Simulation summary

| crystal | space group | system | method | remark | result | measured |
|---|---|---|---|---|---|---|
| rock-salt sodium fluoride | Fm-3m | biaxially strained by -1% in the (111) plane | PBE | - | lowest zone-centre optic mode frequency (negative when imaginary) 235.8 cm^-1; average electronic part of the relative permittivity 1.855; long-wavelength refractive index n∞ averaged over polarisation directions 1.362; optical birefringence (extraordinary minus ordinary) 0.004 | unstrained NaF (Fm-3m): electronic permittivity = 1.7 (square of refractive index), refractive index = 1.32 (visible spectrum) |
| trigonal ReW3S6Se2 | P3m1 | - | PBE | doubtful: it includes the strain energy of another functional's geometry | E_f -0.59 eV/atom | - |
| monoclinic In4ISe2S | Cm | - | LDA | - | E_f -0.40 eV/atom | - |
| fcc potassium metal | - | - | LDA | - | atomic volume 61.8 A^3/atom | K (Im-3m): volume = 75.62 Å³/atom (diffraction) |